Simulation summary

TaPd$_2$ (Immm) / r2SCAN-L (remark: doubtful: it includes the strain energy of another functional's geometry) / formation enthalpy -0.40 eV per atom
BaMg$_6$AgAu$_3$ (Amm2) / vdW-DF3-opt1 (remark: doubtful: it includes the strain energy of another functional's geometry) / formation enthalpy -0.50 eV per atom
Hf$_2$Ta$_2$TeSe (Imma) / rVV10 / formation enthalpy -0.54 eV per atom
YTaO4 (Pmn21) / r2SCAN+rVV10 / formation enthalpy -3.39 eV per atom [measured: YTaO4 (M' monoclinic, P2/c): formation enthalpy = -2067 kJ/mol, or -3.571 eV/atom (powder, 298 K, oxide melt solution calorimetry with literature oxide enthalpies)]
AgCu$_2$ (I4/mmm) / PBEsol / formation enthalpy 0.08 eV per atom
Rh$_3$In$_2$S$_2$ (R-3m) / PET-OMat-S (machine-learned potential) / formation enthalpy -0.53 eV per atom
ZrSnSe$_4$ (Imm2) / OFR2 (remark: doubtful: it includes the strain energy of another functional's geometry) / formation enthalpy -0.89 eV per atom
Ba$_4$Sn$_3$Ge$_9$ (Cm) / MACE-MPA-0 (machine-learned potential) / formation enthalpy -0.33 eV per atom
K$_2$Hg$_2$AsSb (P3m1) / PET-OMat-S (machine-learned potential) / formation enthalpy -0.34 eV per atom
Sc$_2$TaNbPd$_{12}$ (I4/mmm) / PBEsol / formation enthalpy -0.69 eV per atom
YTa$_3$N$_6$ (P2$_1$/m) / MACE-MPA-0 (machine-learned potential) / formation enthalpy -1.21 eV per atom
CsCuBi$_2$S$_4$ (Cmcm) / PBEsol / formation enthalpy -0.60 eV per atom